Computed values

AM05 run on Cu3AgBi2O6 (space group P21/c) (remark: doubtful: it includes the strain energy of another functional's geometry) finished: formation enthalpy = -0.7 eV atom⁻¹
r²SCAN run on Mg2Sc6C (space group Fm-3m) finished: lattice parameter a = 9.241 angstrom
HSE run on α-tantalum hemicarbide (space group #164) finished: density of electronic states g(E) within roughly 0.4 eV on either side of the Fermi level = 0.207 states/eV per atom, G_VRH = 149.7 GPa, E_Hill = 380.8 GPa, c11 = 504.0 GPa, c12 = 184.7 GPa, c13 = 146.2 GPa
HSE run on Ta3Mo2Fe (space group P4/mmm), (110) surface, 6.7 Å film (remark: doubtful: it includes the strain energy of another functional's geometry) finished: surface energy = 2.9 J m-2
HSE run on (11-20) hexagonal zirconium zinc gallium carbide Zr4ZnGaC2 surface (space group #187), 6.6 Å slab finished: workfunction = 2.9 eV
TM run on monoclinic niobium tungsten sulfide NbW3S8 (space group #6), bismuth atom occupying a sulfur lattice site (site 7 of 8), 1/32 substitution finished: density of electronic states g(E) within roughly 0.4 eV on either side of the Fermi level = 0.270 states/eV per atom
MACE-MPA-0 (machine-learned potential) run on zinc blende gallium(III) nitride (space group #216) finished: volume = 12 A^3/atom [measured: GaN (P63mc): volume 11.52 Å³/atom (diffraction)]
vdW-DF2 run on orthorhombic Mn4FePt3 intermetallic (space group #47) finished: magnetization M = 2.0 μ_B/atom
PBEsol+DMFT run on Nb3W4Mo4 intermetallic, thin (100)-oriented layer, thickness ≈ 14 Å, indices referred to the ordered cell, Co substituted for the outermost W finished: largest local d moment surviving at long times in the paramagnet = 0.542 Bohr magnetons, largest instantaneous d-shell magnetic moment = 1.789 Bohr magnetons, quasiparticle mass enhancement = 1.409
BLYP run on tetragonal CGe4Si4Sn (space group #119), neutral silicon-site vacancy (next to 4 Ge), vs. pure elements, 50 atoms/cell (remark: doubtful: it includes the strain energy of another functional's geometry) finished: formation enthalpy = -1.4 eV
HSE run on monoclinic palladium gold indium antimonide Pd3Au3InSb (space group #6) finished: density of electronic states g(E) within roughly 0.4 eV on either side of the Fermi level = 0.287 states/eV per atom, mixing energy relative to Pd6InSb and Au6InSb in the P-6m2 structure = -41.10 meV per atom
GGA-PBEsol run on (11-20) trigonal gold indium antimonide Au5In2Sb2 surface (space group #164), 4.1 Å slab finished: surface energy = 0.6 J m-2
HSE run on (100) orthorhombic calcium orthostannate surface (space group #55), 8.6 Å slab finished: calculated Eg^dir = 3.028 eV [measured: bulk Ca2SnO4 (Pbam): band gap 5.05 eV]
HSE run on tetragonal barium magnesium arsenide BaMg2As2 (space group #139), neutral interstitial lithium atom, supercell of 45 atoms finished: calculated highest occupied to lowest unoccupied eigenvalue gap = 0.000 eV
HSE run on rhombohedral zinc indium titanium oxide ZnIn2TiO6 (space group #146) finished: calculated widest DOS gap near the Fermi level EF = 4.066 eV, calculated highest occupied to lowest unoccupied eigenvalue gap = 4.066 eV
rVV10 run on hexagonal ordered GaSe0.75S0.25 (space group #187) finished: formation enthalpy = -0.6 eV atom⁻¹
HSE12s run on RaAg2SnS4 (space group I222) finished: calculated Eg^dir = 2.340 eV, harmonic mean of the directional hole effective masses = 0.488 m0
MS-B86bl run on tetragonal Y2Pd3Ga4Al intermetallic (space group #115), neutral gallium-site vacancy (site 1 of 3), supercell of 30 atoms finished: density of electronic states g(E) within roughly 0.4 eV on either side of the Fermi level = 0.459 states/eV per atom
GAM run on Ag2Ga2SSe3 (space group C2), (100) surface, 10.9 Å film finished: EA = 4.5 eV
GGA-PBEsol run on monoclinic scandium cadmium indium oxide Sc3Cd2InO8 (space group #8), neutral oxygen-site vacancy (site 8 of 8), vs. pure elements, 28 atoms/cell finished: formation enthalpy = 2.7 eV
v2-sregTM run on La5Sn3I (space group P63/mcm), Te substituting for I, 1 in 4 finished: density of electronic states g(E) within roughly 0.4 eV on either side of the Fermi level = 0.817 states/eV per atom
EAM (force field) run on tetragonal Fe4Pt4Ni intermetallic (space group #139) finished: compression modulus = 202 GPa
HSE run on monoclinic CaRb2S2Se2Zn2 (space group #8) finished: volume = 27 A^3/atom
rev-vdW-DF2 run on (010) monoclinic zirconium iridium phosphide Zr2IrP surface (space group #11), 7.6 Å slab finished: workfunction = 4.0 eV
HSE run on Sn5Te7 (space group P-3m1), Br substituting for Te (site 1 of 4), 1 in 21 (remark: doubtful: it includes the strain energy of another functional's geometry) finished: substitution energy E_sub = -0.7 eV
GGA-PBEsol run on tetragonal zirconium iridium phosphide ZrIr5P (space group #123), neutral iridium antisite on the zirconium site, supercell of 28 atoms finished: density of electronic states g(E) within roughly 0.4 eV on either side of the Fermi level = 0.627 states/eV per atom
HSE run on BaGa2B2O7 (space group Cmcm), In substituting for Ga, 1 in 4 finished: lattice parameter a = 11.94 angstrom, b-axis length = 8.712 angstrom, cell parameter along the c axis = 5.950 angstrom, average bond length at the dopant site (4 nearest neighbors) = 2.037 angstrom, ΔV_atom/V_atom = 3.351 %
optPBE-vdW run on TaW2 (space group C2/m), (001) surface, 12.1 Å film finished: workfunction = 4.0 eV
GGA-PBEsol run on YSc2AlN4 (space group R-3m), neutral Al-on-Sc antisite, 32-atom cell, from the pure elements finished: formation enthalpy = 2.2 eV
r²SCAN run on tetragonal SrGa2Al6 intermetallic (space group #123), nickel atom occupying an aluminum lattice site (site 2 of 3), 1/24 substitution (remark: doubtful) finished: substitution energy E_sub = -0.6 eV
r²SCAN+D3(BJ) run on monoclinic barium lanthanum niobium oxide Ba2LaNbO6 (space group #12), tin atom occupying a niobium lattice site, 16.7% Sn doping finished: cell spin magnetic moment = 1 Bohr magnetons, highest spin magnetic moment among all atomic sites = 0.082 Bohr magnetons
PET-OMat-S (machine-learned potential) run on orthorhombic IrRh2Co5 intermetallic (space group #20) finished: G_VRH = 102.1 GPa, E_Hill = 226.1 GPa, maximum phonon frequency at Γ (simulation cell) = 246.0 1/cm, mixing energy relative to Rh3Co5 and Ir3Co5 in the I-4m2 structure = 1.378 meV per atom, Poisson's ratio (Hill) = 0.108, longitudinal wave speed cL in a polycrystal = 4.434 km/s